Calculations on Zn3NiLa2 (space group Pmm2) with PBEsol+DMFT yield a largest lasting moment of a d shell in the paramagnet of 0.056 μB, a largest instantaneous moment of a d shell of 0.991 μB and a mass enhancement of the quasiparticles of 1.055.
Calculations on Ni3CoSiGe (space group P3m1) with MACE-MPA-0 (machine-learned potential) yield a shear modulus (Hill average) of 44.84 GPa, a Young's modulus (Hill average) of 124.6 GPa, an elastic constant C11 of 287.6 GPa, an elastic constant C12 of 207.3 GPa, an elastic constant C13 of 101.5 GPa and an elastic constant C33 of 305.2 GPa.
With mBEEF, we obtain for LiKCsSb (space group P21/m) a mean electron effective mass of 0.55 m_e.
Calculations on MnPt4Fe5 (space group P4/mmm) with PET-OMat-S (machine-learned potential) yield a formation energy of -0.15 eV/atom.
Calculations on Ni2Fe3Mn2 (space group I4mm) ((110) biaxial strain, ε = -3%) with DFT (PBEsol) (remark: doubtful) yield a strain normal to the (110) plane of 2.677 %.
Calculations on SnSSe (space group I212121) with optB88-vdW (remark: doubtful: it relaxed to a cell whose proportions differ from the given one's by over 8%) yield a formation energy of -0.33 eV/atom.
With DFT-LDA, we obtain for Co7Mn (space group Fm-3m) (at 9 gigapascals) a density of states within about 0.2 eV of the Fermi level of 1.783 states/eV per atom, a spin polarisation near the Fermi level of 11.74 % and a largest spin moment on one atom of 1.466 μB.
Calculations on SnTe (space group Pnma) (+1.8% shear deformation between [010] and [001]) with rMS-RPBEl (remark: doubtful: the gap is so narrow that the bands may be crossed or inverted) yield a theoretical band gap of 0.12 eV. As measured, unstrained SnTe (rock salt, Fm-3m) has a band gap of 0.18 eV.
Calculations on Cd5SeTe4 (space group I-4m2) with DFT (PBEsol) yield a bulk modulus of 43 GPa.
Calculations on Mn4Ni5 (space group I4/mmm) (+3% biaxial strain in the (001) plane) with DFT (PBEsol) (remark: not the ground state) yield a lattice constant a of 7.698 Å, a lattice constant c of 3.470 Å, a density of 8.288 g/cm³, a mean distance to the nearest neighbour of 2.470 Å, a shortest distance from Ni to its first shell of neighbours of 2.468 Å and a longest distance from Ni to its first shell of neighbours of 2.581 Å.
Calculations on beta-MoB (space group Cmcm) (ε_[010] = +1.6%, uniaxial) with r2SCAN meta-GGA yield a theoretical band gap of 0.00 eV. Measurements on unstrained MoB (β, Cmcm) find a band gap of 0 eV (metallic, no gap).
With HSE06 hybrid DFT, we obtain for Au2Na4I5Cl (space group C2/m) a formation energy of -0.99 eV/atom.